Task: estimate the r2SCAN meta-GGA result for Al4 Ni7 Pd1 (Pm).
Answer: cell volume per atom 11.7 Å3/atom

Task: estimate the DFT (PBEsol) result for K2 Na1 O9 Ta3 (P$\bar{3}$m1) (-2.4% biaxial strain parallel to (0001)).
Answer: cell volume per atom 12.2 Å3/atom

Q: What does PET-OMat-S (machine-learned potential) give for Al2 Ga1 In5 Sb8 (Cm) (remark: doubtful: it relaxed to a cell whose proportions differ from the given one's by over 8%)?
A: The cell volume per atom is 26.8 Å3/atom.

Q: What does r2SCAN meta-GGA give for I6 In2 Rb1 Y1 (R3)?
A: The cell volume per atom is 48.3 Å3/atom.

Task: estimate the r2SCAN+D3(BJ)-ATM result for Br8 C10 (P2$_{1}$/c).
Answer: cell volume per atom 21.6 Å3/atom
Experimentally, Br8 C10 (Pbcn) has a volume of 20.44 Å³/atom (100 K, diffraction).

Q: What does r2SCAN meta-GGA give for Mn1 Ni3 S2 Se2 (Cmm2)?
A: The cell volume per atom is 17.7 Å3/atom.

Task: estimate the HSE06 hybrid DFT result for Ge2 Ir1 Y1 (Cmcm) (at 9 gigapascals).
Answer: cell volume per atom 18.1 Å3/atom

Task: estimate the PET-OMat-S (machine-learned potential) result for Pd3 Sc2 Y1 (P4/mmm) (at 10 gigapascals).
Answer: cell volume per atom 17.8 Å3/atom

Task: estimate the HISS result for Cu1 Ga1 Pd2 (P4/mmm) (+0.8% biaxial strain parallel to (001)).
Answer: cell volume per atom 13.9 Å3/atom

Q: What does r2SCAN meta-GGA give for C4 Mo1 Nb2 Ta1 (P$\bar{1}$) (P$\bar{1}$ ordering)?
A: The cell volume per atom is 11.0 Å3/atom.

Q: What does r2SCAN meta-GGA give for Lu2 O2 Sc1 (I4/mmm)?
A: The cell volume per atom is 21.8 Å3/atom.

Q: What does vdW-DF3-opt1 give for Ge1 O4 Si1 (Cmmm)?
A: The cell volume per atom is 8.6 Å3/atom.

Q: What does PET-OMat-S (machine-learned potential) give for Ca1 In2 Se4 (P$\bar{4}$2m)?
A: The cell volume per atom is 33.3 Å3/atom.

Q: What does PET-MAD-S 1.6 (machine-learned potential) give for Cu5 Ta1 (P$\bar{6}$2m)?
A: The cell volume per atom is 12.7 Å3/atom.

Q: What does r2SCAN+D3(BJ) give for C$_{10}$H$_{18}$Br$_{2}$N$_{4}$S$_{2}$Sn (P$\bar{1}$)?
A: The cell volume per atom is 11.2 Å3/atom.
Experiment gives it a volume of 11.75 Å³/atom (293 K, diffraction).

Task: estimate the BEEF-vdW result for Mo1 Pt2 W1 (Cmmm).
Answer: cell volume per atom 15.6 Å3/atom

Task: estimate the MACE-MPA-0 (machine-learned potential) result for Au1 Pd3 (Cmmm) (at 1.5 gigapascals).
Answer: cell volume per atom 15.9 Å3/atom

Q: What does PET-OMat-S+D3(BJ) (machine-learned potential) give for Ba1 Fe1 O6 S1 (P312)?
A: The cell volume per atom is 13.2 Å3/atom.

Task: estimate the HSE06 hybrid DFT result for Al1 Cd1 Li1 Te3 (Cm).
Answer: cell volume per atom 31.6 Å3/atom

Task: estimate the optB88-vdW result for Co3 Cr1 S4 (P$\bar{4}$3m) (-1% biaxial strain parallel to (001)).
Answer: cell volume per atom 16.6 Å3/atom

Q: What does AM05 give for ε-Ti$_{2}$N?
A: The cell volume per atom is 12.0 Å3/atom.
When Ti2N (P42/mnm) is measured, the volume is 12.37 Å³/atom (diffraction).

Q: What does r2SCAN+D3(BJ) give for F3 Sb1 (Ama2) (remark: doubtful: two programs disagree under rev-vdW-DF2)?
A: The cell volume per atom is 15.3 Å3/atom.
Experimentally, it has a volume of 16.76 Å³/atom (diffraction).

Q: What does r2SCAN meta-GGA give for Al1 In4 Sb5 (R$\bar{3}$m)?
A: The cell volume per atom is 27.3 Å3/atom.

Q: What does r2SCAN meta-GGA give for Cd2 Pb1 S1 Te2 (Imm2) (+0.5% biaxial strain parallel to (001))?
A: The cell volume per atom is 35.3 Å3/atom.

Task: estimate the DFT (PBEsol) result for F4 K2 Mn1 (I4/mmm).
Answer: cell volume per atom 16.4 Å3/atom

Task: estimate the MS2 result for Ag1 Al1 Ga4 Se8 (P$\bar{4}$2m).
Answer: cell volume per atom 25.0 Å3/atom

Task: estimate the MS-PBEl result for InS (I4/mmm) (at 1.5 GPa).
Answer: cell volume per atom 22.2 Å3/atom
In experiments on InS (Pnnm) at ambient pressure, the volume is 23.29 Å³/atom (diffraction).

Q: What does r2SCAN+rVV10 give for Nb2 Ni1 (Cmmm) (Amm2 ordering)?
A: The cell volume per atom is 15.3 Å3/atom.

Q: What does r2SCAN meta-GGA give for F5 K1 Zn2 (Immm)?
A: The cell volume per atom is 11.9 Å3/atom.

Q: What does HSE06+D3 give for C6H6AlIO2 (P-1) (at 0.5 GPa)?
A: The cell volume per atom is 11.9 Å3/atom.

Q: What does SevenNet-0 (machine-learned potential) give for CdAc2O4 (I4/mmm)?
A: The cell volume per atom is 17.1 Å3/atom.

Task: estimate the r2SCAN meta-GGA result for Cd2 Ge1 N4 Si1 (I$\bar{4}$2m) (+1.5% biaxial strain parallel to (001)).
Answer: cell volume per atom 12.6 Å3/atom